WC gives rhombohedral FeHf2V3 (R-3m) a near-Fermi-level density of states (DOS, window half-width ≈ 0.2 eV) of 0.929 states/eV per atom.
SCAN+rVV10 predicts that Au4Zn2Al (I4/mmm) (+2.4% biaxial strain in the (001) plane) has a near-Fermi-level density of states (DOS, window half-width ≈ 0.2 eV) of 0.296 states/eV per atom.
DFT-PBEsol gives Ca4Ag3Ge (R-3m) (at 4.5 GPa) a near-Fermi-level density of states (DOS, window half-width ≈ 0.2 eV) of 0.407 states/eV per atom.
OFR2 predicts that tetragonal C2Ge2Si3Ta (P-4m2) (remark: doubtful) has a near-Fermi-level density of states (DOS, window half-width ≈ 0.2 eV) of 0.354 states/eV per atom.
DFT-r2SCAN gives rhombohedral IrOSc3 (R-3c) a near-Fermi-level density of states (DOS, window half-width ≈ 0.2 eV) of 0.949 states/eV per atom.
DFT-r2SCAN predicts that trigonal Mo2Si (P-31m) ((0001) in-plane biaxial strain of -0.75%) has a near-Fermi-level density of states (DOS, window half-width ≈ 0.2 eV) of 0.420 states/eV per atom, an E_strained − E_unstrained of 1.089 meV/atom and a mean in-plane normal stress in the tension-positive convention of -1.236 GPa.
DFT-r2SCAN predicts that tetragonal Mo2N (dimolybdenum nitride) (P42/mnm) has a near-Fermi-level density of states (DOS, window half-width ≈ 0.2 eV) of 0.679 states/eV per atom.
DFT-HSE06 gives tetragonal Al3Ni4Pt (P4/mmm) a near-Fermi-level density of states (DOS, window half-width ≈ 0.2 eV) of 0.280 states/eV per atom.
DFT (LDA) gives tetragonal Sc3Y4 (I4/mmm) a near-Fermi-level density of states (DOS, window half-width ≈ 0.2 eV) of 1.523 states/eV per atom.
DFT-PBEsol gives Pb2CSn (Ama2) (+1.5% biaxial strain in the (001) plane) a near-Fermi-level density of states (DOS, window half-width ≈ 0.2 eV) of 0.342 states/eV per atom, an E_strained − E_unstrained of 3.199 meV/atom and a mean in-plane normal stress in the tension-positive convention of 1.474 GPa.
HISS gives Pd4Cu3Sn2 (C2/m) (-2% biaxial strain in the (100) plane) a near-Fermi-level density of states (DOS, window half-width ≈ 0.2 eV) of 0.202 states/eV per atom, an E_strained − E_unstrained of 10.12 meV/atom and a mean in-plane normal stress in the tension-positive convention of -5.439 GPa.
WC gives tetragonal AlAu3Ge4Sr2 (P-4m2) (-0.8% uniaxial strain parallel to [001]) a near-Fermi-level density of states (DOS, window half-width ≈ 0.2 eV) of 0.303 states/eV per atom.
DFT-PBEsol predicts that trigonal AuBiPb (P3m1) (+2% biaxial (0001) strain at constant perpendicular cell length) has a near-Fermi-level density of states (DOS, window half-width ≈ 0.2 eV) of 0.439 states/eV per atom, a mean Fermi speed of 8.754 10⁵ m/s and a mean in-plane normal stress in the tension-positive convention of 1.412 GPa.
DFT-HSE06 predicts that Sr6In2O (Fm-3m) (+0.5% uniaxial strain along [111]) has a near-Fermi-level density of states (DOS, window half-width ≈ 0.2 eV) of 1.009 states/eV per atom, an E_strained − E_unstrained of 0.134 meV/atom and a uniaxial stress (tension positive) of 0.264 GPa.
DFT-PBEsol predicts that Sc5MnPd4 (P4/mmm) has a near-Fermi-level density of states (DOS, window half-width ≈ 0.2 eV) of 0.778 states/eV per atom, a spin polarisation near the Fermi level of -32.07 % and a largest on-site spin moment of 1.391 Bohr magnetons.
LDA (VWN) gives trigonal AgAuCuSn2 (P3m1) a near-Fermi-level density of states (DOS, window half-width ≈ 0.2 eV) of 0.426 states/eV per atom.
DFT-PBEsol predicts that LiScTaCoCu2Al3 (Pm) (-1.6% biaxial strain in the (001) plane) has a near-Fermi-level density of states (DOS, window half-width ≈ 0.2 eV) of 0.703 states/eV per atom, an E_strained − E_unstrained of 3.702 meV/atom and a mean in-plane normal stress in the tension-positive convention of -2.539 GPa.
DFT-PBEsol predicts that hexagonal PuSb (plutonium monoantimonide) (P63/mmc) has a near-Fermi-level density of states (DOS, window half-width ≈ 0.2 eV) of 3.407 states/eV per atom, a mean Fermi speed of 0.519 10⁵ m/s, a spin polarisation near the Fermi level of 96.32 %, a Voigt–Reuss–Hill shear modulus of 22.25 GPa, a Young's modulus (Voigt–Reuss–Hill average) of 59.18 GPa and a largest on-site spin moment of 4.888 Bohr magnetons. Experimentally, PuSb (Fm-3m) has an ordered moment of 0.75 μB (single crystal, for Pu, neutron diffraction).
DFT (LDA) predicts that InCoS2 (R-3m) has a near-Fermi-level density of states (DOS, window half-width ≈ 0.2 eV) of 0.529 states/eV per atom, a mean Fermi speed of 3.528 10⁵ m/s, a Voigt–Reuss–Hill shear modulus of 25.57 GPa, a Young's modulus (Voigt–Reuss–Hill average) of 69.22 GPa, a second-order elastic constant C11 of 131.7 GPa and a second-order elastic constant C12 of 74.41 GPa.
optB88-vdW predicts that tetragonal Cd5Sn3 (P4/mmm) has a near-Fermi-level density of states (DOS, window half-width ≈ 0.2 eV) of 0.425 states/eV per atom.
DFT-HSE06 gives rock-salt ZnTe (Fm-3m) a near-Fermi-level density of states (DOS, window half-width ≈ 0.2 eV) of 0.376 states/eV per atom and a mean Fermi speed of 6.521 10⁵ m/s.
DFT-PBEsol predicts that LaNiAl (P-62m) (+1.6% biaxial strain in the (0001) plane) has a near-Fermi-level density of states (DOS, window half-width ≈ 0.2 eV) of 0.749 states/eV per atom, an E_strained − E_unstrained of 2.313 meV/atom and a mean in-plane normal stress in the tension-positive convention of 1.090 GPa.
rev-vdW-DF2 predicts that Ni3Te4 (R-3m) (on the lattice of Ni3Se4) has a near-Fermi-level density of states (DOS, window half-width ≈ 0.2 eV) of 0.466 states/eV per atom.
HSE12 predicts that hexagonal AgAlMg2 (P63/mmc) (lattice fixed to that of Mg2CuAl) has a near-Fermi-level density of states (DOS, window half-width ≈ 0.2 eV) of 0.190 states/eV per atom.
DFT-r2SCAN gives monoclinic CoCu4In (Pm) a near-Fermi-level density of states (DOS, window half-width ≈ 0.2 eV) of 0.375 states/eV per atom, a spin polarisation near the Fermi level of -28.45 % and a largest on-site spin moment of 1.763 Bohr magnetons.
DFT-PBEsol predicts that orthorhombic Pd7PtZr (Imm2) has a near-Fermi-level density of states (DOS, window half-width ≈ 0.2 eV) of 0.920 states/eV per atom.
DFT-PBEsol gives tetragonal Sc2Zn (I4/mmm) a near-Fermi-level density of states (DOS, window half-width ≈ 0.2 eV) of 1.420 states/eV per atom, a mean Fermi speed of 1.840 10⁵ m/s, a Voigt–Reuss–Hill shear modulus of 41.45 GPa, a Young's modulus (Voigt–Reuss–Hill average) of 103.8 GPa, a second-order elastic constant C11 of 108.3 GPa and a second-order elastic constant C12 of 45.05 GPa.
DFT-r2SCAN gives Cr2MoVN4 (P-6m2) (-0.75% biaxial strain in the (0001) plane) a near-Fermi-level density of states (DOS, window half-width ≈ 0.2 eV) of 0.458 states/eV per atom, an E_strained − E_unstrained of 2.195 meV/atom and a mean in-plane normal stress in the tension-positive convention of -5.609 GPa.
DFT (LDA) predicts that monoclinic ordered MnAl1.5Ga1.5 (P2/m) has a near-Fermi-level density of states (DOS, window half-width ≈ 0.2 eV) of 0.494 states/eV per atom, a spin polarisation near the Fermi level of -12.91 % and a largest on-site spin moment of 1.652 Bohr magnetons.
r2SCAN+SOC gives a freestanding sheet of NbSe4Sn a near-Fermi-level density of states (DOS, window half-width ≈ 0.2 eV) of 0.449 states/eV per atom.
DFT (LDA) gives tetragonal MoNb3Ru2 (P4/mmm) (+1.5% uniaxial strain parallel to [001]) (remark: doubtful: the k-mesh, or the interpolation on it, may be too coarse) a near-Fermi-level density of states (DOS, window half-width ≈ 0.2 eV) of 0.812 states/eV per atom.
DFT-r2SCAN predicts that tetragonal ordered Cd0.8Hg0.2Se0.2Te0.8 (I4mm) has a near-Fermi-level density of states (DOS, window half-width ≈ 0.2 eV) of 0.364 states/eV per atom.